Simulation summary

compound & symmetry & system & theory & remark & result & observed \\
\hline
CrAsS$_4$ & - & two-dimensional crystal & DFT-r2SCAN & not the ground state & net spin moment 0.50 μ_B/atom & - \\
GaAlSb2 & P3m1 & +1.5% uniaxial strain along [11-20] & DFT-PBEsol & - & theoretical VBM–CBM gap 0.17 eV & - \\
cubic Na$_3$SbSe$_4$ & - & +1.2% biaxial strain parallel to (001) & DFT-PBE & - & volume 27.3 A^3/atom & unstrained Na3SbSe4 (I-43m): volume = 26.38 Å³/atom (diffraction) \\
AlB$_3$N$_3$P & P3m1 & at p = 0.5 GPa & DFT-r2SCAN & - & electronic DOS in a window of about ±0.2 eV centered on the Fermi energy 0.087 states/eV per atom & - \\